Computed values

[HSE06] TaNbAsP in Pmm2, orthorhombic, (001) biaxial strain, ε = -3%: cell volume per atom = 15.9 A^3/atom
[PBEsol] Cu2In4SbPSe4 in C222: cell volume per atom = 25.9 A^3/atom
[r2SCAN] hexagonal diamond Si in P63/mmc, -1.5% biaxial strain in the (0001) plane: cell volume per atom = 19.6 A^3/atom; vs observed: unstrained Si (Fd-3m): volume 20.02 Å³/atom (298 K, diffraction)
[r2SCAN] GeCdSn2SbAs3 in Cm, monoclinic: cell volume per atom = 29.5 A^3/atom
[PBEsol] PdNi2Al in P4/mmm, tetragonal, at p = 2.5 GPa: cell volume per atom = 11.9 A^3/atom
[SG4] Na2LiZr3Rh3Sn3 in Imm2: cell volume per atom = 17.3 A^3/atom
[r2SCAN] Sr2La2O2Te3 in C2/m: cell volume per atom = 29.9 A^3/atom
[MACE-MPA-0 (machine-learned potential)] TaVPt2Al2 in P-4m2, tetragonal: cell volume per atom = 17.8 A^3/atom
[PET-MAD-S 1.6 (machine-learned potential)] Bi2GeS in I-42d, tetragonal: cell volume per atom = 33.8 A^3/atom
[PBEsol] HgZn2S3 in R3m: cell volume per atom = 21.1 A^3/atom
[r2SCAN+rVV10] Hf4NiAl in I422, tetragonal: cell volume per atom = 18.7 A^3/atom
[HSE06] LaTlSSe in R3m, rhombohedral: cell volume per atom = 31.0 A^3/atom